DFT results

LiAlS2 (R3m, No. 160), (11-20) face, slab thickness = 5.7 Å by HSE06@PBE → VBM depth below vacuum 6.87 eV
2H-ZnSe, (11-20) face, slab thickness = 4.0 Å by WC → VBM depth below vacuum 6.00 eV; vs experiment: ZnSe (phase not stated): ionisation energy 6.82 eV (photothreshold)
KCaCO3F (P-6m2), (11-20) surface, 5.2 Å film by r2SCAN+D3(BJ)-ATM → VBM depth below vacuum 5.96 eV
BiSbSe3, isolated sheet by DFT-r2SCAN (remark: doubtful) → VBM depth below vacuum 5.85 eV
cubic BSb, (110) face, slab thickness = 3.7 Å by DFT-PBE → VBM depth below vacuum 4.83 eV
Sb2Se3 (Pnma, No. 62), isolated sheet, number of layers: 1 by PBE+D3(BJ) → VBM depth below vacuum 5.16 eV; vs experiment: Sb2Se3 (orthorhombic, Pbnm setting, Pnma): ionisation energy 5.13 eV ((100) face, XPS valence band edge and secondary electron cut-off)
ordered GaAs0.4Sb0.6, slab model of the (100) surface, ≈8-Å-thick layer, film plane {110} in the underlying cubic frame, outermost As exchanged for N by r2SCAN+rVV10 → VBM depth below vacuum 4.93 eV
ordered Ga0.6Al0.4As (Imm2, No. 44), (100) face, slab thickness = 6.1 Å by DFT-PBE → VBM depth below vacuum 5.16 eV